HSE06 hybrid DFT run on cubic Ce6Ga2ON [Fm-3m] finished: net magnetic moment μ = 0.63 Bohr magnetons per atom
PBEsol+DMFT run on cubic intermetallic MnGa4 [Im-3m], +2% (111) biaxial strain, out-of-plane dimension fixed finished: long-time d-shell moment in the paramagnet (maximum over sites) = 0.773 μB, maximum short-time (τ = 0) d-shell moment = 2.062 μB, quasiparticle mass enhancement factor m*/m_b = 1.814
DFT (PBEsol) run on Ba2Cu2HfS5 [C2/m] finished: Hill shear modulus = 34.67 GPa, Young's modulus E in the Hill approximation = 87.82 GPa, ν (Hill average) = 0.266, aggregate compressional wave velocity V_P = 4.336 km/s, transverse elastic wave velocity in the polycrystal = 2.447 km/s, elastic-constant Debye temperature T_D = 292.6 K
N12 run on rhombohedral Hg4BeSeTe4 [R3m] finished: E_form = -0.11 eV per atom
mBEEF run on rhombohedral NaRhO2 (sodium rhodium oxide) [R3m] finished: volume per atom = 11.0 A^3/atom [measured: NaRhO2 (R-3m): volume = 10.75 Å³/atom (diffraction)]
PET-OMat-S (machine-learned potential) run on In2GaAlN4 [P-42m], -2% biaxial strain in the (001) plane finished: volume per atom = 13.2 A^3/atom
DFT-LDA run on IrCuZnSn [I-4m2] finished: E_form = -0.08 eV per atom
rev-vdW-DF2 run on orthorhombic V3TiC4 (vanadium titanium carbide) [Cmmm] finished: electronic density of states near the Fermi level (within about 0.2 eV) = 0.516 states/eV per atom
r2SCAN meta-GGA run on monoclinic Na2YBiTe4 (sodium yttrium bismuth telluride) [P2/m], +1% equibiaxial strain in (100) finished: d_max from Na to its first coordination shell = 3.311 Å, ε_zz (z normal to the (100) plane) = -0.769 %
HSE06 hybrid DFT run on tetragonal CaPdRuSi2 (calcium palladium ruthenium silicide) [I-4m2] finished: incompressibility = 129 GPa
r2SCAN meta-GGA run on BaPdZn2Al [Imm2], at 2 GPa finished: minimum optical phonon frequency ω_min at the Γ point (imaginary modes negative) = 43.67 1/cm
HSE06 hybrid DFT run on orthorhombic intermetallic TiTa3 [Immm], at 8 GPa finished: calculated band gap E_g = 0.00 eV
MS-B86bl run on tetragonal intermetallic RhSn2 [I4/mcm], +3% equibiaxial strain in (110) finished: volume per atom = 20.3 A^3/atom [measured: unstrained RhSn2 (I4/mcm): volume = 19.25 Å³/atom (diffraction)]
DFT (PBEsol) run on Mg2NiZn3 [R-3m] finished: incompressibility = 93 GPa
r2SCAN meta-GGA run on cubic Be3ZnSe4 (beryllium zinc selenide) [P-43m] finished: lattice parameter along the a axis = 5.296 Å, D_calc = 4.564 g/cm³, mean nearest-neighbour distance = 2.277 Å
HSE06 hybrid DFT run on monoclinic Zr4PdPtSi4 (zirconium palladium platinum silicide) [C2/m] finished: E_form = -1.12 eV per atom
PET-OMat-S (machine-learned potential) run on tetragonal intermetallic Y4Au3Li [P4/mmm] finished: minimum optical phonon frequency ω_min at the Γ point (imaginary modes negative) = 34.80 1/cm
DFT (PBEsol) run on orthorhombic HgBe3S2Se2 [Pmm2] finished: Hill shear modulus = 40.17 GPa, Young's modulus E in the Hill approximation = 102.9 GPa, ν (Hill average) = 0.281, aggregate compressional wave velocity V_P = 5.028 km/s, transverse elastic wave velocity in the polycrystal = 2.776 km/s
PET-OMAD-S (machine-learned potential) run on tetragonal HfAlC2 (hafnium aluminum carbide) [P4/mmm] finished: E_form = -0.11 eV per atom
r2SCAN meta-GGA run on K2CaCdSb2 [P-4m2] (remark: doubtful) finished: hole effective mass (harmonic mean over directions) = 0.393 m_0
r2SCAN meta-GGA run on Sc6Ru2LiAg3 [I4mm] finished: E_form = -0.39 eV per atom
HSE06 hybrid DFT run on Mg2Hg2SSe3 [P3m1], on the lattice of Cd2Hg2SSe3 finished: calculated band gap E_g = 0.91 eV
HSE06 hybrid DFT run on trigonal NaLiZrF6 (sodium lithium zirconium fluoride) [P312] finished: calculated band gap E_g = 9.18 eV
r2SCAN meta-GGA run on CsRbBr2 [P4/mmm] finished: calculated band gap E_g = 4.99 eV